DFT results

Calculations on tetragonal Ca₄Sb₂O(001) on cubic ScPtSb(100) with r2SCAN+rVV10 with HSE06 band edges yield a valence offset (film less substrate) of -1.27 eV and a conduction offset (film less substrate) of -0.681 eV.
With r2SCAN+rVV10 with HSE06 band edges, we obtain for orthorhombic SiS₂(110) on tetragonal KAlF₄(001), lattice match 2 a valence offset (film less substrate) of 1.40 eV and a conduction offset (film less substrate) of -4.42 eV.
Calculations on P-3m1 TiTe2(0001) on C2/c LaNbO4(110) with r2SCAN+rVV10 (remark: this method failed a lab check: work of separation) yield a work of separation of 0.377 J/m².
With r2SCAN+rVV10, we obtain for Ag(111)/anti-anatase-structured Mo₂N(101) a work of separation of 1.92 J/m², a work of adhesion (at most twice the metal's surface energy) of 1.92 J/m², a contact angle of 56.6 degrees and a spacing of 2.14 Å.
With r2SCAN+rVV10 with HSE06 band edges, we obtain for monoclinic Ga₂Se₃(010) on cubic ThO₂(110) a valence offset (film less substrate) of 2.82 eV and a conduction offset (film less substrate) of -1.15 eV.
With HSE06 + SOC, we obtain for the In₀.₅₆₂₅Al₀.₄₃₇₅P/GaAs₀.₃₇₅P₀.₅₆₂₅Sb₀.₀₆₂₅ heterojunction on a (001) Al₀.₀₆₂₅Ga₀.₉₃₇₅As substrate an electron barrier from the first layer into the second of 0.0519 eV, a hole barrier from the first layer into the second of -0.591 eV, a calculated first layer's gap of 2.20 eV and a calculated second layer's gap of 1.66 eV.
With r2SCAN+rVV10, we obtain for Pm-3m TmAu(110) on Pbcn CaB2O4(001) (remark: this method failed a lab check: work of separation) a work of separation of 0.855 J/m².
With r2SCAN+rVV10, we obtain for a two-layer MoNCl₃ slab a work of separation of 0.158 J/m², a shear stiffness of 7.93 GPa/nm and a gap between the layers' outermost nuclei of 0.734 Å.
Calculations on a SnSb₂Te₄/InSe heterobilayer with r2SCAN+rVV10 with HSE06 band edges (remark: this method failed a lab check: barrier for holes) yield a hole barrier from the lower sheet into the upper of -1.43 eV.
Calculations on chalcopyrite silver gallium telluride with DFT (r2SCAN) yield a volume of 30.7 Å³/atom. Experimentally, it has a volume of 29.51 Å³/atom (diffraction).
Calculations on P4/mbm Mo3B2(201) on P63/mmc Lu(0001) with r2SCAN+rVV10 yield a work of separation of 3.98 J/m², a shortest distance across of 2.51 Å and a contact potential of 1.18 eV.
Calculations on tetragonal CuGaTe₂(110) covered by marcasite-type NiSb₂(110) with r2SCAN+rVV10 yield a shortest distance across of 2.38 Å and an interface dipole of 0.150 eV.
Calculations on orthorhombic CuSbS₂(001) on tetragonal PbTiO₃(100) with r2SCAN+rVV10 with HSE06 band edges yield a valence offset (film less substrate) of 0.375 eV and a conduction offset (film less substrate) of -0.843 eV.
Calculations on the CdSe/MgTe heterojunction on a (001) MgS₀.₂₅Te₀.₇₅ substrate with HSE06 + SOC yield an electron barrier from the first layer into the second of 1.83 eV, a hole barrier from the first layer into the second of -0.0966 eV, a calculated first layer's gap of 1.29 eV and a calculated second layer's gap of 3.02 eV.
With r2SCAN+rVV10 with HSE06 band edges, we obtain for a hexagonal AuSn(101̄0)/cubic SrTiO₃(100) Schottky contact, lattice match 2 (remark: this method failed a lab check: a barrier's change between two metals on one substrate) an electron barrier of 0.433 eV and a hole barrier of 2.90 eV.
With r2SCAN+rVV10 with HSE06 band edges, we obtain for trigonal Sm₂O₂S(0001) on anosovite-type Ta₃N₅(001) (remark: 4f levels left out) a valence offset (film less substrate) of -0.615 eV and a conduction offset (film less substrate) of 1.08 eV.
Calculations on amorphous BaZrO3 on 4H-SiC with r2SCAN with hybrid band edges (remark: a learned potential made the glass) yield a hole barrier of 1.98 eV.
Calculations on fcc Cu(111) covered by B2 PrCd(110), lattice match 3 with r2SCAN+rVV10 yield a work of separation of 2.57 J/m², a shortest distance across of 2.64 Å and a contact potential of -1.54 eV.
Calculations on cubic YMg(110) covered by hexagonal Ta₃AlC₂(0001), lattice match 2 with r2SCAN+rVV10 yield a work of separation of 3.27 J/m², a shortest distance across of 2.93 Å and a contact potential of 1.31 eV.
With r2SCAN+rVV10, we obtain for tetragonal Ta₅Ge₃(101) covered by face-centered cubic Pt(111) a work of separation of 5.39 J/m², a shortest distance across of 2.48 Å and a contact potential of 1.81 eV.
Calculations on rhombohedral RbHoO₂(101̄4) covered by hexagonal CdSe(112̄0) with r2SCAN+rVV10 yield a work of separation of 0.572 J/m², a shortest distance across of 2.19 Å and an interface dipole of 1.77 eV.
Calculations on trigonal La₂O₂Se(0001) on NaCl-type TbN(100) with r2SCAN+rVV10 with HSE06 band edges (remark: 4f levels left out) yield a valence offset (film less substrate) of -1.11 eV and a conduction offset (film less substrate) of 1.42 eV.
Calculations on trigonal BaMg₂Bi₂(0001) on tetragonal BaTiO₃(100) with r2SCAN+rVV10 with HSE06 band edges yield a valence offset (film less substrate) of 3.68 eV and a conduction offset (film less substrate) of 0.967 eV.
With r2SCAN+rVV10, we obtain for hexagonal MoTe₂(0001) covered by hexagonal Nd₂O₃(0001) a work of separation of 0.393 J/m², a shortest distance across of 3.23 Å and an interface dipole of -0.101 eV.
With r2SCAN+rVV10, we obtain for monoclinic MgWO₄(010) covered by orthorhombic Ba₂ZnAs₂(010) a work of separation of 0.966 J/m², a shortest distance across of 2.73 Å and an interface dipole of -0.775 eV.
With HSE06 with spin-orbit coupling where it matters, at 300 K, we obtain for Ga₂Sr₃O₆ (I4/mmm) a density-of-states mass of the electrons in HSE06 of 0.44 mₑ.
With r2SCAN+rVV10 with HSE06 band edges, we obtain for hexagonal Ba₄Ta₂O₉(101̄2) on tetragonal MgF₂(110) a valence offset (film less substrate) of 4.50 eV and a conduction offset (film less substrate) of 0.467 eV.
Calculations on rhombohedral ZnSnF₆(011̄2) on trigonal Si₃N₄(101̄0) with r2SCAN+rVV10 with HSE06 band edges yield a valence offset (film less substrate) of -2.34 eV and a conduction offset (film less substrate) of -2.16 eV.
Calculations on cubic GaAs(111)B covered by cubic Ir(111), lattice match 2 with r2SCAN+rVV10 yield a shortest distance across of 2.39 Å and an interface dipole of 0.494 eV.
Calculations on pyrite CuS₂(100) covered by bct In(101) with r2SCAN+rVV10 yield a work of separation of 0.791 J/m², a shortest distance across of 2.68 Å and a contact potential of -1.42 eV.
Calculations on Os(0001) on Ta2C(0001) (anti-CdI2 structure) with r2SCAN+rVV10 yield a work of separation of 6.37 J/m², a work of adhesion (at most twice the metal's surface energy) of 6.37 J/m², a contact angle of 41.7 degrees and a spacing of 2.33 Å.
With DFT (r2SCAN), we obtain for CaAgSi2 (Cmcm) a density of 4.28 g/cm³, an energy above competing phases of 131 meV/atom, a cohesive energy of 3.83 eV/atom and a states at Fermi level of 0.30 per eV per atom.